Computed values

crystal  symmetry  system  observed  method  remark  result
Y2ScZn6Al6  #69  uniaxial strain ∥ [001]: +2.4%  -  HISS  -  mean density of states in a window of roughly ±0.4 eV centred on E_F 0.221 states/eV per atom; E_strain 4.990 meV/atom; axial stress under uniaxial loading (tensile positive) 3.366 GPa
Mn2Ir3Ge  P63/mmc  -  -  HSE06  not the ground state  net magnetization 1.48 Bohr magnetons per atom
W17O47  P2/m  -  -  HSE06  -  calculated bandgap energy 0.00 eV
Sr4AgCu3  #25  uniaxial strain ∥ [100]: -0.5%  -  vdW-DF  -  mean density of states in a window of roughly ±0.2 eV centred on E_F 0.547 states/eV per atom
NaCuPS4  #82  -  -  PBEsol+DMFT  -  maximum PM-phase persistent d-shell moment 0.162 μB; largest instantaneous d-shell magnetic moment 0.509 μB
orthorhombic strontium molybdate(IV)  -  -1.6% isotropic strain within the (001) plane  -  GGA-PBEsol  -  mean density of states in a window of roughly ±0.4 eV centred on E_F 0.369 states/eV per atom; E_strain 5.713 meV/atom; mean in-plane normal stress in the tension-positive convention -4.724 GPa
ZrNiGe2  #129  -  -  GGA-PBEsol  -  E_f -0.66 eV/atom
CeGa  Cmcm  +2% biaxial strain in the (001) plane, other dimensions held  -  rMS-RPBEl  -  mean density of states in a window of roughly ±0.2 eV centred on E_F 1.877 states/eV per atom; mean Fermi velocity ⟨v_F⟩ 1.082 10⁵ m/s; electron spin polarization in an energy window around E_F 68.68 %; largest on-site spin moment 0.846 μB
CrCo5  #65  -  -  GGA-PBEsol  doubtful  unit-cell edge length a 3.449 Å; cell parameter along the b axis 10.34 Å; c lattice constant 3.459 Å; mass density 9.338 g/cc; average nearest-neighbour interatomic distance 2.430 Å; min. NN distance for Co 2.428 Å
VRh7  #187  in the unit cell of VCo7  -  optB86b-vdW  -  mean density of states in a window of roughly ±0.2 eV centred on E_F 0.850 states/eV per atom
Ta2Zn  #69  uniaxial strain ∥ [010]: +2%  -  WC  -  reflectance (589 nm) 54.37 %; refractive index at 589 nm 3.100; imaginary part of the refractive index at 589 nm 3.219; refractive index at 193 nm 1.377; imaginary part of the refractive index at 193 nm 2.518
ordered SnS0.4Se1.6  #12  -  -  HSE06  -  calculated minimum direct energy gap 1.499 eV
C2H6Zn  #14  1 GPa  -  HSE06+BSE  -  ground-state direct-exciton binding energy 1.221 eV; lowest bright exciton energy 4.850 eV; refractive index at 589 nm including excitonic effects 1.923
CoPd2PtTe6  R-3  -  -  HSE06  -  mean atomic volume 22.9 Å³/atom
W3Ni4  #139  -  -  OFR2  doubtful: it includes the strain energy of another functional's geometry  E_f 0.05 eV/atom
CH2ClI  #33  -  volume 20.71 Å³/atom (180 K, diffraction)  PET-MAD-S 1.6+D3(BJ) (machine-learned potential)  -  mean atomic volume 19.8 Å³/atom
Co2AuCu2In  P3m1  -  -  PBEsol+DMFT  -  maximum PM-phase persistent d-shell moment 0.771 μB; largest instantaneous d-shell magnetic moment 1.541 μB; mass enhancement factor 2.437
InAl3N2P2  #35  -  -  PET-OMAD-S (machine-learned potential)  -  E_f -0.56 eV/atom
FeRhCo2  #123  -  -  r²SCAN  -  E_f -0.06 eV/atom
HfNb2MoC4  #12  uniaxial strain ∥ [001]: +1.5%  -  PET-MAD-S 1.6 (machine-learned potential)  -  mean atomic volume 11.3 Å³/atom
Y2Ni4AlSi3  #115  -  -  GGA-PBEsol  -  E_f -0.88 eV/atom
PdSi2  #225  -  -  RPA@r²SCAN  -  E_f -0.11 eV/atom
hcp chromium  #194  -  -  RPA@r²SCAN  -  total energy with respect to the body-centered cubic phase 423.6 meV/atom
LuVBiO  Pmma  -  -  SCAN+rVV10  doubtful: it includes the strain energy of another functional's geometry  E_f -1.65 eV/atom
V5MnFe4  P4/mmm  -  -  GGA-PBEsol  doubtful  c lattice constant 14.18 Å
Cs3TlF6  I4/mmm  -  -  GGA-PBEsol  -  energy at which optical absorption first reaches 10 per micrometre 4.614 eV; reflectance (589 nm) 5.681 %; refractive index at 589 nm 1.626; imaginary part of the refractive index at 589 nm 0.000; refractive index at 193 nm 1.575; imaginary part of the refractive index at 193 nm 0.289
BaLa2Ir  #166  -0.5% isotropic strain within the (0001) plane  -  TM  -  mean atomic volume 39.1 Å³/atom
PbCoS2  #129  -  -  WC  doubtful: it includes the strain energy of another functional's geometry  E_f -0.38 eV/atom
Ti6FeGa2  #189  -  -  r²SCAN  -  calculated bandgap energy 0.00 eV
Sn3Si4C5  #156  -  -  GGA-PBEsol  -  mean atomic volume 14.9 Å³/atom
RaBi2O6  #162  -  -  PET-MAD-S 1.6 (machine-learned potential)  -  mean atomic volume 17.8 Å³/atom
Sb2Te3  I41md  -  Sb2Te3 (rhombohedral): highest zone-centre phonon 165 cm⁻¹ (A1g mode)  PET-OMat-S (machine-learned potential)  without LO-TO splitting  highest optical phonon frequency at Γ 154 cm^-1